Calculated properties

At the DFT (r2SCAN) level, RbK(IO3)2 in P21/c shows a mean atomic volume of 19.8 Å³/atom.

At the DFT (r2SCAN) level, In3Th in Pm-3m, cubic shows a mean atomic volume of 26.4 Å³/atom. In the lab, it shows a volume of 30.51 Å³/atom (diffraction).

At the r²SCAN+rVV10 level, MgCa2Sb2 in P-3m1, trigonal shows a crystal density of 3.81 g/cm3 and a cohesive energy (E_coh) of 3.22 eV atom⁻¹.

According to DFT (PBE), Li6PCl3 in P3m1, trigonal has a total magnetic moment per atom of 0.00 Bohr magnetons per atom.

At the DFT (r2SCAN) level, CsPt2Bi2 in P63/mmc shows a mean atomic volume of 29.9 Å³/atom.

At the DFT (r2SCAN) level, Ga3Pd2Li in P-3m1, trigonal shows a calculated bandgap energy of 0.00 eV.

At the PBEsol, quasi-harmonic to first order level, Nb5Ga4 in P63/mcm shows a mean linear CTE (300–1000 K, PBEsol) of 8.0 10⁻⁶/K, a direction-averaged linear CTE at 300 K from PBEsol of 7.6 10⁻⁶/K, a Grüneisen γ (PBEsol, 300 K) of 1.62 and a (∂P/∂T)_V at 300 K from PBEsol of 3.89 MPa/K.

At the r²SCAN+rVV10 with independent particles and HSE06's gap, where absorption reaches 1 per μm level, rock-salt BaO in Fm-3m (gap: HSE06, wavelength: 589, thickness: 500) shows a photon energy at α = 1 × 10⁴ cm⁻¹ of 3.54 eV.